Ba₂ThTeO₆ (space group R3̄) by r2SCAN => E_form -2.72 eV/atom
Sr₂BeN₂ (space group I4/mmm), temperature: 300, bands: hse06, carriers: holes, doping: 19 by strained cells' levels (r2SCAN, without spin-orbit coupling) => deformation potential E_def of the valence band 2.5 eV
LiInSe₂ (space group R3̄m) by r2SCAN => total magnetic moment per atom 0.00 μB per atom
CaAgAsO₄ (space group Cmcm) by DD-r2SCANH with spin-orbit coupling => bandgap difference (lowest direct − fundamental, DD-r2SCANH) 0.91 eV
Li₄ZnSeS₂ (space group I4̄m2) by r2SCAN => total magnetic moment per atom 0.00 μB per atom
Li₄Zn₂Te₃Se (space group Fmm2) by HSE06 => E_form -0.90 eV/atom
KAgSe (space group P6₃/mmc) by r2SCAN+rVV10 => V/N 26.4 Å³/atom [expt.: KAgSe (P4/nmm): volume 25.84 Å³/atom (diffraction)]
CaSc₂O₄ (space group Fd3̄m) by HSE06 => V/N 13.3 Å³/atom [expt.: CaSc2O4 (Pnma): volume 12.20 Å³/atom (diffraction)]